First-principles data

[r2SCAN] Na4Sr2SiP4 (space group Cc): net magnetic moment μ = 0.0 μB per atom
[r2SCAN+rVV10] Ag2MgSiTe4 (space group I-4): shear modulus = 14 GPa, Young's modulus of elasticity = 37 GPa
[r2SCAN+DMFT at 600 K with a fixed double counting, paramagnetic] NiFeS4 (space group P21/c): paramagnetic DMFT band gap = 0.0 eV, maximum instantaneous local moment along a single axis (DMFT) = 1.33 Bohr magnetons, largest screened local moment along one axis from paramagnetic DMFT = 0.69 Bohr magnetons
[HSE06] Y2VO5 (space group C2/c): V/N = 14 Å^3/atom
[r2SCAN] MnGa3 (space group P42/mnm), (100)-oriented surface: E_surf = 1.1 J m⁻²
[evGW0 from r2SCAN] Cs2As3 (space group Fmmm): minimum direct band gap (evGW0) = 1.73 eV
[r2SCAN+rVV10] SiP2O7 (space group P21/c): V/N = 9 Å^3/atom [lab value: SiP2O7 (P63): volume = 11.48 Å³/atom (diffraction)]
[r2SCAN] Fe5B3 (space group I4/mcm), (102)-oriented surface: vacuum work function = 4.7 eV
[the RPA on the spins' coupling (on r2SCAN+U's orbitals)] CuHfF6 (space group C2/m) (remark: too small to rank the orders): RPA energy difference ΔE = E(AFM) − E(FM) = 1 meV per magnetic atom
[r2SCAN+rVV10] LiMgSbO4 (space group Imma): bulk modulus K = 105 GPa
[r2SCAN] Ti3Se4 (space group P63/m): V/N = 22 Å^3/atom
[the RPA on formation and cohesion (on r2SCAN's orbitals)] Ti4C3N (space group R-3m) (remark: from hcp Ti): formation energy in the random phase approximation = -1.16 eV/atom
[r2SCAN+U] rhodonite (manganese metasilicate) (remark: the magnetic order is undecided): net magnetic moment μ = 0.2 μB per atom
[r2SCAN] Fe5Pt4 (space group I4/mmm): shear modulus = 64 GPa, Young's modulus of elasticity = 175 GPa
[r2SCAN+DMFT at 600 K with a fixed double counting, paramagnetic] Fe3Sn4 (space group C2/m): paramagnetic DMFT band gap = 0.0 eV, maximum instantaneous local moment along a single axis (DMFT) = 2.19 Bohr magnetons, long-time μ_loc (DMFT) = 1.47 Bohr magnetons
[r2SCAN] CsCl-type FeCo, (211)-oriented surface: E_surf = 2.9 J m⁻²
[r2SCAN] ErIrIn (space group P-62m), (30-32)-oriented surface: vacuum work function = 3.8 eV
[r2SCAN] Sc5Ge3 (space group P63/mcm), (11-22)-oriented surface: vacuum work function = 3.5 eV
[the RPA on formation and cohesion (on r2SCAN's orbitals)] CuAlSnSe4 (space group I-4) (remark: from white Sn): formation energy in the random phase approximation = -0.672 eV/atom
[r2SCAN+rVV10] Ag2Al2SeS3 (space group C2): shear modulus = 17 GPa, Young's modulus of elasticity = 48 GPa
[PBEsol+U+V (U and V by linear response)] BaYCuFeO5 (space group P4mm), element: Fe: largest atomic magnetic moment from PBEsol+U+V = 3.62 Bohr magnetons
[r2SCAN] Na2AgF4 (space group P21/c): density ρ = 4.06 g/cm³, decomposition energy ΔE_d (compound minus competing phases) = -12 meV atom⁻¹, energy of cohesion = 3.49 eV/atom
[r2SCAN] YPt5Al2 (space group I4/mmm): bulk modulus K = 190 GPa
[diffusion Monte Carlo on cohesion (with LDA's fixed nodes)] olivine-type lithium magnesium phosphate: DMC cohesive energy = 5.28 eV/atom